GaPF$_6$ (R$\bar{3}$) / r2SCAN / net magnetic moment 0.00 μB per atom
Ta$_2$NiAl$_3$ (R$\bar{3}$m) / r2SCAN / net magnetic moment 0.00 μB per atom
LaCu2BS4 (P3121) / r2SCAN / net magnetic moment 0.00 μB per atom
Cu$_9$Sc$_5$Se$_{12}$ (Pm) / r²SCAN+rVV10 / net magnetic moment 0.00 μB per atom
LuBiO$_3$ (R3c) / r2SCAN / net magnetic moment 0.00 μB per atom
HfTa$_4$WGa$_4$ (P4/m) / r²SCAN+rVV10 / net magnetic moment 0.00 μB per atom
Rb$_2$WO$_2$F$_4$ (Ama2) / r2SCAN / net magnetic moment 0.00 μB per atom
KTP-type potassium germanyl phosphate / r2SCAN / net magnetic moment 0.00 μB per atom
LiAl$_3$Si$_6$ (Cmmm) / r2SCAN / net magnetic moment 0.00 μB per atom
Al2CO (I-42d) / r²SCAN+rVV10 / net magnetic moment 0.00 μB per atom
SrAlSi$_5$ (Pnma) / r2SCAN / net magnetic moment 0.00 μB per atom
AuHgCd$_2$ (I4/mmm) / r2SCAN / net magnetic moment 0.00 μB per atom
Cd3Zn17O20 (P-4) / HSE06 / net magnetic moment 0.00 μB per atom
ThPt$_4$Si (P6/mmm) / PBEsol / net magnetic moment 0.00 μB per atom
Y$_3$AgCuAuTe$_6$ (Cm) / HSE06 / net magnetic moment 0.00 μB per atom
V$_2$O$_5$ (divanadium pentoxide) (Ama2) / HSE06 / net magnetic moment 0.00 μB per atom
ordered Mg$_{0.4}$Cd$_{0.2}$Zn$_{0.4}$Se (Imm2) / r²SCAN+rVV10 / net magnetic moment 0.00 μB per atom
ErBO$_3$ (erbium borate) (P$\bar{1}$) / r²SCAN+rVV10 (remark: 4f moments left out) / net magnetic moment 0.00 μB per atom
LiMg (Fd$\bar{3}$m) / r2SCAN / net magnetic moment 0.00 μB per atom
Pb2HfTiO6 (R3) / HSE06 / net magnetic moment 0.00 μB per atom
LiVS2 (P63mc) / r²SCAN+rVV10 (remark: the magnetic order is undecided) / net magnetic moment 0.00 μB per atom
Ni$_2$B (dinickel boride) (Fddd) / r2SCAN / net magnetic moment 0.00 μB per atom
MnTcO3 (Pnma) / r²SCAN+U / net magnetic moment 0.00 μB per atom
HfNb3C4 (P-3m1) / r2SCAN / net magnetic moment 0.00 μB per atom
MgRhB4 (Cmmm) / LDA / net magnetic moment 0.00 μB per atom
GaSbTe (Pnma) / r2SCAN / net magnetic moment 0.00 μB per atom
Cs2SrCdBiAs (Pbam, #55) / r²SCAN+rVV10 / net magnetic moment 0.00 μB per atom
Li$_3$Sc$_2$Ni$_2$Zn$_3$Sb$_5$ (Imm2) / r2SCAN / net magnetic moment 0.00 μB per atom
CsCl-type LaIn (Pm-3m) / r²SCAN+rVV10 / net magnetic moment 0.00 μB per atom
CaBeGe (P4/nmm) / r2SCAN / net magnetic moment 0.00 μB per atom
ThIrH (P$\bar{6}$m2) / r2SCAN / net magnetic moment 0.00 μB per atom
pyrochlore Lu$_2$Mn$_2$O$_7$ / r²SCAN+U / net magnetic moment 0.55 μB per atom [lab value: saturation moment per atom = 0.4727 μB (powder, 5 K, magnetization versus field)]